{"compound": "stannite-type silver zinc tin sulfide", "method": "optB86b-vdW", "calculated minimum vertical band gap [eV]": 0.159}
{"compound": "ordered In₀.₄Al₀.₆P₀.₄Sb₀.₆", "space_group": "No. 160", "method": "HSEsol", "calculated minimum vertical band gap [eV]": 0.263}
{"compound": "AlGaTe3", "space_group": "Cmc21", "method": "DD-PBE0", "calculated minimum vertical band gap [eV]": 1.318}
{"compound": "ordered Ga₀.₂₅Sc₀.₂₅In₀.₅N", "space_group": "No. 8", "method": "HSE06", "calculated minimum vertical band gap [eV]": 2.603}
{"compound": "KRbIn2As2O", "space_group": "Cm", "system": "+0.75% shear strain between [010] and [100]", "method": "r²SCANh", "calculated minimum vertical band gap [eV]": 1.711, "strain energy per atom [meV/atom]": 0.097, "shear stress [GPa]": 0.155}
{"compound": "La2 O5 Se1", "space_group": "No. 39", "system": "at p = 2 GPa", "method": "TPSSh", "calculated minimum vertical band gap [eV]": 4.444}
{"compound": "Br1 H1 Te1 Ti1", "space_group": "No. 160", "system": "same cell size and shape as ZrTeHBr", "method": "HSE06+D3(BJ)", "calculated minimum vertical band gap [eV]": 1.879}
{"compound": "I6 In2 K1 La1", "space_group": "No. 146", "method": "PBEsol+D3(BJ)", "calculated minimum vertical band gap [eV]": 2.322}
{"compound": "N2 Sr1 Ti1", "space_group": "No. 129", "method": "PBEsol+SOC", "calculated minimum vertical band gap [eV]": 0.684, "lab value": "band gap = 1.63 eV (polycrystal, optical absorption edge)"}
{"compound": "ordered Rb₀.₈Cs₀.₂H", "space_group": "No. 166", "method": "r2SCAN", "calculated minimum vertical band gap [eV]": 3.067}
{"compound": "F6 In1 Na1 Rb2", "space_group": "No. 87", "method": "HSE06", "calculated minimum vertical band gap [eV]": 7.706}
{"compound": "F1 I2 Y1", "space_group": "No. 194", "system": "(112̄0) in-plane biaxial strain of -1.5%", "method": "HSE06+D3", "calculated minimum vertical band gap [eV]": 3.510, "strain energy per atom [meV/atom]": 2.125, "avg. in-plane stress (+ = tension) [GPa]": -0.715}
{"compound": "magnesium carbonate (MgCO₃)", "space_group": "No. 150", "system": "uniaxial strain ε = +2% along [0001]", "method": "HSE06", "calculated minimum vertical band gap [eV]": 7.180}
{"compound": "Ga2O3", "space_group": "Pbcn", "system": "+2% uniaxial strain along [001]", "method": "r²SCAN+rVV10", "calculated minimum vertical band gap [eV]": 3.288, "lab value": "unstrained Ga2O3 (β, C2/m): smallest direct gap = 4.9 eV (ARPES)"}
{"compound": "Ba3 Mo1 O6", "space_group": "No. 148", "method": "HSE06", "calculated minimum vertical band gap [eV]": 3.858}
{"compound": "anti-Ruddlesden–Popper Ca₄Bi₂O", "method": "HSE06", "calculated minimum vertical band gap [eV]": 1.763}
{"compound": "RbRhS2", "space_group": "R-3m", "method": "HSE06", "calculated minimum vertical band gap [eV]": 2.309}
{"compound": "Al1 Ga2 P1 Sb2", "space_group": "No. 44", "method": "HSE06", "calculated minimum vertical band gap [eV]": 1.473, "directionally averaged hole effective mass (harmonic mean) [m₀]": 0.167}
{"compound": "Al1 B2 N3", "space_group": "No. 156", "system": "uniaxial strain ε = -0.5% along [112̄0]", "method": "M06-2X", "calculated minimum vertical band gap [eV]": 8.736}
{"compound": "scheelite-type lutetium arsenate", "method": "PBEsol", "calculated minimum vertical band gap [eV]": 3.667}
{"compound": "ordered Cd₀.₅Zn₀.₅S", "space_group": "No. 156", "system": "(0001) in-plane biaxial strain of -1%", "method": "HSE06", "calculated minimum vertical band gap [eV]": 2.300}
{"compound": "Cd1 Hg1 Mg1 S3", "space_group": "No. 115", "method": "DD-r²SCANH", "calculated minimum vertical band gap [eV]": 2.424}
{"compound": "Cs1 La1 S1 Te1", "space_group": "No. 160", "method": "HSE06", "calculated minimum vertical band gap [eV]": 2.834}
{"compound": "Ba2AuAs", "space_group": "R3m", "method": "evGW0@r²SCAN", "calculated minimum vertical band gap [eV]": 1.202}